| Crystal | Space group | Case | Functional | Remark | Result | expt. |
|---|---|---|---|---|---|---|
| CuHfNiRh | Pmmm | +1.6% biaxial strain in the (001) plane, other dimensions held | PBEsol | - | lowest optical-branch frequency at the BZ center (negative for an imaginary mode) 129.2 1/cm | - |
| Ag2S3SeSiZn | P1 | - | PBEsol | - | isotropic aggregate VS 2.002 km s⁻¹; Debye temperature ΘD from the average sound velocity 243.9 K | - |
| indium monosulfide | Fmm2 | - | LDA | without LO-TO splitting | top zone-centre optical mode 299 1/cm | InS (Pnnm): highest zone-centre phonon 317.6 cm⁻¹ (single crystal, 300 K, Raman scattering) |
| SnSi3 | Pmmn | -2.25% biaxial strain in the (010) plane, other dimensions held | LDA | without LO-TO splitting | top zone-centre optical mode 514 1/cm | - |
| AlB2-type hafnium diboride | P6/mmm | - | SOGGA | - | volume 9.7 Å^3/atom | volume 9.90 Å³/atom (diffraction) |
| ordered La3P2Se0.5S0.5 | C2/m | - | BEEF-vdW | - | mean density of states in a window of roughly ±0.4 eV centred on EF 0.368 states/eV per atom; ΔH_mix relative to La3P2S (P-3m1) and La3P2Se (P-3m1) 2.710 meV/atom | - |
| AsMn2PSe8 | P-1 | - | HSEsol | - | total magnetic moment per atom 0.41 Bohr magnetons per atom | - |
| Ag2CaSrCl6 | R3 | - | MACE-MPA-0 (machine-learned potential) | - | lowest optical-branch frequency at the BZ center (negative for an imaginary mode) 37.62 1/cm | - |
| Be3MgSeTe3 | R3m | -1.6% uniaxial strain along [0001] | GFN1-xTB (tight binding) | - | volume 21.6 Å^3/atom | - |
| Sc2ZrZn6 | P6/mmm | - | MACE-MPA-0 (machine-learned potential) | - | ΔEf -0.35 eV atom⁻¹ | - |
| ordered AlP0.875As0.125 | P3m1 | - | HSEsol | - | calculated direct gap Eg,dir 2.784 eV | - |
| AlB7N8 | P3m1 | +0.5% biaxial strain in the (0001) plane | HSE06 | - | calculated band-gap energy 4.79 eV | - |